NaGaCl₃Br (space group No. 1); DFT (PBEsol); mean atomic volume: 29.3 Å³/atom
Bi₃SbV₄O₁₆ (space group No. 3); DFT (r2SCAN); theoretical E_gap: 2.16 eV
HfPtO₄ (space group No. 12); HSE06+D3; theoretical lowest direct band-gap energy E_dir: 3.587 eV; energy relative to the I41md phase: 175.9 meV per atom
ordered Cs₀.₅Rb₀.₂₅K₀.₂₅CdP (space group No. 12); hybrid DFT (HSE06); theoretical E_gap: 1.01 eV
zinc-blende cadmium sulfide; DD-RSH-CAM; theoretical E_gap: 2.60 eV [observed: band gap 2.42 eV (sphalerite, 298 K)]
MnFeSn (space group No. 62), (001) biaxial strain, ε_∥ = -3.6%, ε_⊥ = 0; DFT (PBEsol); DOS near E_F (about ±0.4 eV): 0.805 states/eV per atom; spin polarisation near the Fermi level: -30.75 %; largest local magnetic moment (spin contribution): 2.542 μ_B; mean in-plane normal stress in the tension-positive convention: -14.04 GPa
Ta4V6GeSi (space group P-3m1), -1% biaxial strain in the (0001) plane; DFT (r2SCAN); DOS near E_F (about ±0.4 eV): 0.983 states/eV per atom; energy relative to the unstrained structure: 2.708 meV per atom; mean in-plane normal stress in the tension-positive convention: -3.280 GPa
Ca3Cd2As4 (space group C2/m); DFT (r2SCAN); formation energy: -0.95 eV atom⁻¹
Zr₈Ni (space group No. 139); DFT (PBEsol); DOS near E_F (about ±0.2 eV): 1.386 states/eV per atom
Mo₃Pt₄Co (space group No. 35); hybrid DFT (HSE06) (remark: without LO-TO splitting); maximum zone-center phonon frequency (no LO-TO splitting): 237 cm⁻¹
Sc₃CP (space group No. 63); DFT (PBEsol); mean atomic volume: 16.1 Å³/atom
HgCd₂S₂Se (space group No. 160); EV93; electron effective mass: 0.10 m₀
InGeP (space group No. 156), (0001) biaxial strain, ε_∥ = +1.5%, ε_⊥ = 0; DFT (r2SCAN); theoretical E_gap: 0.15 eV
ZnGaAlS4 (space group I-4); PBEsol+D3(BJ); theoretical lowest direct band-gap energy E_dir: 2.809 eV
β-lead dioxide (space group No. 136), +3% isotropic strain within the (001) plane; CHGNet 0.3.0 (machine-learned potential); mean atomic volume: 15.3 Å³/atom [observed: unstrained PbO2 (P42/mnm): volume 13.88 Å³/atom (diffraction)]
CrTa₄NbB₆ (space group No. 10), in the unit cell of CrTa₄NbC₆; MS1; DOS near E_F (about ±0.4 eV): 0.251 states/eV per atom
Ga₃PAs₂ (space group No. 15); hybrid DFT (HSE06); theoretical E_gap: 0.00 eV
CaZn₂Si₂ (space group No. 139), in the unit cell of CaAu₂Si₂; DFT (PBEsol); DOS near E_F (about ±0.2 eV): 0.178 states/eV per atom
Mn2CuIn (space group F-43m); PBEsol+SOC; DOS near E_F (about ±0.2 eV): 0.603 states/eV per atom; largest local magnetic moment (spin contribution): 3.238 μ_B; maximum absolute site-resolved orbital moment m_orb: 0.009 μ_B
LaY₂RhPd₂Sn₃ (space group No. 38); DFT (LDA); formation energy: -0.99 eV atom⁻¹
Cd₃GeS₃Te (space group No. 38), -1.5% isotropic strain within the (001) plane; DFT (PBEsol); mean atomic volume: 25.2 Å³/atom
SnPt2SSe5 (space group Cm); rev-vdW-DF2; mean atomic volume: 22.2 Å³/atom
Ba2CuO3 (space group Immm); DFT (PBEsol); mean atomic volume: 16.6 Å³/atom
TiMnCrO6 (space group P312); hybrid DFT (HSE06) (remark: not the ground state); largest local magnetic moment (spin contribution): 2.908 μ_B
MoCo₆Ti₅ (space group No. 65); DFT (r2SCAN); mean atomic volume: 13.4 Å³/atom
La₃VSb₅ (space group No. 193); DFT (PBEsol); net spin moment: 0.14 Bohr magnetons per atom
tin ditelluride (SnTe₂) (space group No. 186); DFT (LDA); formation energy: -0.12 eV atom⁻¹
Ba₃SrNb₂O₉ (space group No. 194); DFT (r2SCAN); mean atomic volume: 16.6 Å³/atom [observed: volume 16.33 Å³/atom (diffraction)]
CoGe₄ (space group No. 152); DFT (r2SCAN); second-order elastic constant C33: 217.8 GPa; second-order elastic constant C44: 63.85 GPa; isotropic Poisson ratio (VRH): 0.241; polycrystalline longitudinal sound velocity: 5.111 km/s; transverse sound velocity v_t of the polycrystalline aggregate: 2.985 km/s; θ_D from elastic constants: 389.8 K
BAl6P2As5 (space group Imm2), +0.5% biaxial strain in the (001) plane; PET-MAD-S 1.6+D3(BJ) (machine-learned potential); energy relative to the unstrained structure: 0.417 meV per atom; mean in-plane normal stress in the tension-positive convention: 0.639 GPa
pseudobrookite-type magnesium dititanate; hybrid DFT (HSE06); formation energy: -3.20 eV atom⁻¹ [observed: formation enthalpy -2509 kJ/mol (298 K, NIST-JANAF thermochemical tables)]
Ag3SeH (space group Pm-3m), on the lattice of Na3SeH; DFT (r2SCAN); average nearest-neighbor distance: 2.436 Å; avg. NN distance at the Ag site (2 neighbors): 2.249 Å